Formula; Symmetry; System; Theory; Remark; Result; expt.
Cs2NaCoF6; Fm-3m, cubic; uniaxially strained by -1.5% along [111], zero transverse strain; DFT (PBE); -; net moment 0.4 μB/atom; -
SnSi3O8; P3, trigonal; 1.5 GPa; DFT (PBEsol); -; hole mass (harmonic mean over directions) 2.298 m_e; -
ZnFeGa4O8; F-43m, cubic; 9 GPa; DFT-LDA; doubtful; "density of states within about 0.4 eV of the Fermi level 0.214 states/eV per atom; spin polarisation near the Fermi level -96.48 %"; -
Al3AsSb2; I-4m2, tetragonal; -; PBE+D3; -; mean electron mass 0.12 m_e; -
rock-salt AgF; Fm-3m; +2.4% uniaxial strain along [001]; PET-MAD-S 1.6 (machine-learned potential); -; lowest optical phonon at the zone centre (negative if imaginary) 165.6 cm⁻¹; -
R8 Ge; -; 2.5 GPa; DFT (PBE); -; "lattice constant a 9.902 Å; lattice constant c 5.868 Å; density 5.809 g/cm³; mean distance to the nearest neighbour 2.494 Å; shortest distance from Ge to another atom 2.494 Å"; Ge (α, Fd-3m) at ambient pressure: density 5.32 g/cm³
LiAgAuSn; F-43m, cubic; -; r²SCAN+D3(BJ); -; density of states within about 0.2 eV of the Fermi level 0.220 states/eV per atom; -
BiTeCl; P63mc, hexagonal; -; DFT-LDA; -; energy of formation -0.7 eV/atom; formation enthalpy -165.2 kJ/mol (298 K, from decomposition vapour pressure data)
NaK3H4; Pmmm, orthorhombic; -; DFT-LDA; -; mean electron mass 0.45 m_e; -
RuIn3; P42/mnm, tetragonal; +3% [001] uniaxial strain; DFT (PBE); -; volume 23 Å³/atom; -
In2AlAs3; P3m1, trigonal; -; PET-OMAD-S (machine-learned potential); -; volume 26 Å³/atom; -
ZrTiSi4; C2/m; +0.8% biaxial strain in the (100) plane; PET-MAD-S 1.6 (machine-learned potential); -; "energy relative to the unstrained cell 1.723 meV/atom; mean in-plane stress, positive in tension 2.198 GPa"; -